Calculated properties

1. Bi2O2S in I4/mmm, (100) surface, 3.8 Å film: SCAN (remark: doubtful: it includes the strain energy of another functional's geometry) surface energy 0.41 J/m^2
2. Ni1 Zr2 in I4/mcm, no. 140: LDA mean density of states in a window of roughly ±0.4 eV centred on EF 1.033 states/eV per atom
3. 3C-metallic silver: r²SCAN volume 17.3 Å³ per atom; vs observed: volume = 16.87 Å³/atom (diffraction)
4. hexagonal La2O3 in P-3m1, (0001) surface, 18.5 Å film: PBE electron affinity 1.56 eV; vs observed: La2O3 (P-3m1): electron affinity = 1.9 eV
5. alpha-cristobalite silicon(IV) oxide in P4_32_12, no. 96, (100) surface plane, 7.6 Å slab: PBE ionisation energy 7.99 eV; vs observed: SiO2 (amorphous): ionisation energy = 9.4 eV
6. ScGaN2 in R-3m, (11-20) surface, 6.2 Å film: PBE (remark: doubtful: it includes the strain energy of another functional's geometry) surface energy 1.89 J/m^2
7. Al2 As5 Ga2 In1 in R3m, no. 160, Ge incorporated on the As sublattice (next to 4 Al), with 20% germanium: PBE calculated occupied-unoccupied gap 0.000 eV
8. Mn2PAs in Pmc21, (010) surface, 17.7 Å film: AM05 mean density of states in a window of roughly ±0.2 eV centred on EF 0.603 states/eV per atom, spin polarization P close to the Fermi level -17.26 %, largest single-site spin moment (m_max) 3.022 Bohr magnetons
9. Ga2 Ge1 Te4, neutral Te vacancy (next to 6 Ga) in a sheet, 28-atom host supercell: PBEsol mean density of states in a window of roughly ±0.4 eV centred on EF 0.286 states/eV per atom
10. N2 Ti1 V1 W2 in Imm2, no. 44, (100) surface plane, 4.2 Å slab: r2SCAN+rVV10 mean density of states in a window of roughly ±0.2 eV centred on EF 0.731 states/eV per atom
11. Mo1 Ti1 in Cmmm, no. 65, (100) surface plane, 11.1 Å slab: EAM (force field) surface energy 2.02 J/m^2
12. rocksalt lithium fluoride, (110) surface plane, 9.9 Å slab: HSE06@PBE electron affinity 0.91 eV; vs observed: LiF (Fm-3m): electron affinity = 1 eV (nanostructure, 15 nm nanocrystalline film on Si(001), not epitaxial, (e)
13. WC in F-43m: PBEsol volume 12.7 Å³ per atom; vs observed: WC (P-6m2): volume = 10.38 Å³/atom (300 K, diffraction)
14. trigonal antimony(III) iodide, free-standing 2D crystal, number of layers: 1: r2SCAN+D3(BJ) ΔEf -0.58 eV per atom
15. argutite (germanium(IV) oxide), (100) surface plane, 11.1 Å slab: PBE electron affinity 6.66 eV
16. hafnium titanate (HfTiO4) in C2/m, no. 12: PBEsol volume 13.1 Å³ per atom
17. cobaltous chloride (CoCl2) in I-42d, no. 122, Ga incorporated on the Co sublattice, 1/10 substitution: PBE calculated maximum bandgap in the neighbourhood of the Fermi energy 0.797 eV, calculated occupied-unoccupied gap 0.057 eV; vs observed: undoped CoCl2 (R-3m): optical gap = 3.35 eV (single crystal, charge-transfer absorption edge)
18. elpasolite Cs2KScCl6: PBE a-axis lattice constant 11.07 Å; vs observed: a = 10.88 Å (elpasolite (cubic K2NaAlF6 type), powder X-ray diffraction)
19. HfTiC2 in R-3m, (10-10) surface, 5.5 Å film: PBE surface energy 3.82 J/m^2
20. Ag1 Ti2 in I4/mmm, no. 139, In incorporated on the Ag sublattice, 1/9 substitution: LDA (remark: doubtful: it includes the strain energy of another functional's geometry) substitution energy E_sub -0.24 eV
21. calcite-type aluminium orthoborate, Si incorporated on the B sublattice, 1/8 substitution: PBEsol a-axis lattice constant 4.520 Å, unit cell dimension c 13.79 Å, average distance from the dopant site to its 3 nearest neighbors 1.650 Å, relative change in volume per atom 2.433 %
22. Cd1 H2 O2, P incorporated on the O sublattice in a sheet, with 25% phosphorus: RPBE calculated maximum bandgap in the neighbourhood of the Fermi energy 0.249 eV, calculated occupied-unoccupied gap 0.000 eV
23. Al3 Ga1 Sc2 in R-3m, no. 166: r²SCAN volume 17.7 Å³ per atom
24. Al2S3 in R-3c: MACE-MPA-0 (machine-learned potential) volume 17.6 Å³ per atom
25. Cu2 In1 O4 Sc1 in P-3m1, no. 164: HSEsol calculated maximum bandgap in the neighbourhood of the Fermi energy 2.129 eV, calculated occupied-unoccupied gap 2.129 eV
26. Ge1 Si3 in R3m, no. 160, (11-20) surface plane, 3.9 Å slab, dangling bonds saturated with H: RPBE electron affinity 2.82 eV
27. Ge2 Si3 Sn1 in P3m1, no. 156: PBEsol a-axis lattice constant 4.033 Å, unit cell dimension c 9.895 Å, density 4.149 g/cm3, mean nearest-neighbor separation 2.428 Å, shortest distance between non-H atoms 2.396 Å
28. Bi1 Sb5 Te6 in P3m1, no. 156, Ge incorporated on the Sb sublattice (site 5 of 5), with 6.67% germanium: PBE+D3(BJ) a-axis lattice constant 4.287 Å, unit cell dimension c 23.44 Å, average distance from the dopant site to its 3 nearest neighbors 2.777 Å, relative change in volume per atom -0.941 %
29. CaPbB4C4 in I422: optB88-vdW ΔEf -0.08 eV per atom
30. As1 Ba1 Fe2 P1 in I4mm, no. 107, (100) surface plane, 5.8 Å slab: PBE (remark: doubtful) surface energy 1.37 J/m^2
31. Ge1 Ni2 Si1 in P2_1/m, no. 11, (010) surface plane, 3.4 Å slab: PBE mean nearest-neighbor separation 2.245 Å, slab thickness d between the centres of the outermost atoms 2.930 Å, closest atom–atom distance 2.208 Å
32. WMoO6 in Pmn21, sheet, 2 layers: LDA electron affinity 7.93 eV